DFT results

* ordered Sn0.125Si0.875 (No. 215), -0.5% (001) biaxial strain: GGA-PBE lowest ω_opt(Γ) (< 0 if imaginary) 94.82 cm-1
* GeSe, sheet: HSEsol ionization potential (IP) 5.22 eV
* CaCN2 (R-3m): GW (G0W0 from PBE) theoretical smallest valence-to-conduction band gap at the same k-point 6.086 eV
* InGaP2 (P3m1), +1% uniaxial strain along [0001]: CHGNet 0.3.0 (machine-learned potential) energy relative to the unstrained structure 0.327 meV/atom, σ_uniaxial (tensile > 0) 0.486 GPa
* β-WP2, -1.2% [100] uniaxial strain: PW91 electronic DOS in a window of about ±0.2 eV centered on the Fermi energy 0.168 states/eV per atom
* ordered In0.25Sc0.75N (No. 25): GGA-PBE lowest ω_opt(Γ) (< 0 if imaginary) 82.36 cm-1
* open-framework Si (Si24), +1.5% (100) biaxial strain: GGA-PBE electron band mass 0.29 m₀ [lab value: unstrained Si (Fd-3m): electron mass 0.26 mₑ (a conductivity mass)]
* SnHgSe2 (No. 123), under an applied pressure of 1.5 GPa: r²SCAN atomic volume 24.7 Å^3/atom
* BiSbI6, nanosheet, ε = +2% along the shortest lattice translation, zero transverse strain: GGA-PBE energy relative to the unstrained structure 0.796 meV/atom, uniaxial stress (tension positive) 0.213 N/m
* InSbSeTe2 (No. 8), in the BiSbSeTe2 lattice: r2SCAN+rVV10 theoretical smallest valence-to-conduction band gap at the same k-point 0.337 eV
* CSi3O8 (No. 12): GGA-PBE atomic volume 8.0 Å^3/atom
* VPtIn (No. 38): GGA-PBE magnetic moment 0.00 Bohr magnetons per atom
* Ti3V3Al2C4 (No. 164): r²SCAN atomic volume 11.7 Å^3/atom
* Na2La2Zr3O10 (No. 139): r²SCAN heat of formation -3.32 eV atom⁻¹
* Ga2AlBAs4 (Cm): MACE-MPA-0 (machine-learned potential) (remark: without LO-TO splitting) highest-frequency Γ mode without LO–TO splitting 422 cm-1
* MgPt (No. 198): r²SCAN heat of formation -0.77 eV atom⁻¹ [lab value: formation enthalpy -157 kJ/mol (give or take 0.022, at 298 K, by solution calorimetry)]
* YAlTaNbO8 (No. 3): mBJ theoretical smallest valence-to-conduction band gap at the same k-point 4.316 eV
* In (No. 191): PBEsol+D3(BJ) atomic volume 25.0 Å^3/atom [lab value: In (I4/mmm): volume 26.02 Å³/atom (diffraction)]
* trigonal BaSi2, -1.5% (0001) biaxial strain: GGA-PBEsol electronic DOS in a window of about ±0.2 eV centered on the Fermi energy 0.316 states/eV per atom, Fermi velocity averaged over the Fermi surface 5.584 10⁵ m/s
* h-BN: r2SCAN+rVV10 electron band mass 0.54 m₀
* ordered ScGa0.5Al0.5O3 (No. 187): HSE theoretical VBM–CBM gap 5.00 eV
* ErTaO4 (I-4m2): GGA-PBEsol magnetic moment 0.50 Bohr magnetons per atom
* InB2N3 (No. 156), -2.4% [0001] uniaxial strain: HSEsol theoretical VBM–CBM gap 1.28 eV
* MnP-type FeP (Pnma), +2% biaxial strain in the (001) plane: r²SCAN (remark: not the ground state) magnetic moment 0.26 Bohr magnetons per atom
* ordered Mg0.25Zn0.75O (No. 156), -3.6% biaxial (0001) strain at constant perpendicular cell length: GGA-PBEsol (remark: doubtful: the differences between the cells may be largely numerical noise or rounding) electron band mass 0.21 m₀
* ordered W0.5Mo0.5O3 (No. 31), +2% biaxial (010) strain at constant perpendicular cell length: r2SCAN+rVV10 mean nearest-neighbour distance 1.781 Å, minimum first-shell distance around O 1.674 Å, longest O bond length in the first coordination shell 2.129 Å
* LiCaF3 (Pm-3m): r²SCAN lowest ω_opt(Γ) (< 0 if imaginary) -27.39 cm-1, average ε_∞ 2.324, orientationally averaged refractive index in the long-wavelength limit 1.524, birefringence (n_e − n_o) 0.000
* ordered NaTa0.5Nb0.5O3 (No. 83), +3% biaxial (001) strain at constant perpendicular cell length: GGA-PBE (remark: doubtful) hole effective mass m_h* harmonically averaged over directions 1.688 m₀
* Pb2ZnTe3 (No. 119), in the Cd2ZnTe3 lattice: rev-vdW-DF2 (remark: doubtful: the gap is so narrow that the bands may be crossed or inverted) theoretical smallest valence-to-conduction band gap at the same k-point 0.178 eV
* rutile TiO2: rev-vdW-DF2 theoretical smallest valence-to-conduction band gap at the same k-point 1.778 eV [lab value: smallest direct gap 3.2 eV (rutile)]
* ordered Hg0.5Zn0.5S (No. 160), under an applied pressure of 4 GPa: HSE06@PBE theoretical smallest valence-to-conduction band gap at the same k-point 1.423 eV
* PbTiBr6 (P312): SevenNet-l3i5+D3(BJ) (machine-learned potential) heat of formation -1.27 eV atom⁻¹